DFT results

r²SCAN+U run on calcium manganese oxide (CaMn8O16) (Pc) finished: average volume per atom = 10.8 A^3/atom
r²SCAN run on barium bismuth iridium oxide (Ba5BiIr4O18) (P1) finished: average volume per atom = 15.6 A^3/atom
HSE run on CdAl4As4S (Pmn2_1) finished: average volume per atom = 23.3 A^3/atom
r²SCAN+rVV10 run on cesium mercury manganese chloride (Cs3Hg2MnCl9) (R-3m) finished: average volume per atom = 29.3 A^3/atom
r²SCAN run on Co3P (I-4) finished: average volume per atom = 10.6 A^3/atom
r²SCAN+rVV10 run on rutile-type ZrO2 (P42/mnm) finished: average volume per atom = 12.8 A^3/atom [lab value: ZrO2 (P21/c): volume 11.72 Å³/atom (diffraction)]
r²SCAN+U run on Ni13Al4Sb2Si2O28 (C2/m) finished: average volume per atom = 10.5 A^3/atom
r²SCANh run on Sr24ZrSn3O32 (Pm-3m) finished: average volume per atom = 17.2 A^3/atom